DFT results

Compound, Symmetry, Case, experiment, Method, Volume [Å³/atom]
rutile tin dioxide, #136, rutile-type starting structure, volume = 11.92 Å³/atom (diffraction), MACE-MPA-0 (machine-learned potential), 13
trigonal GaAl2PAs2, #156, -, -, r²SCAN, 22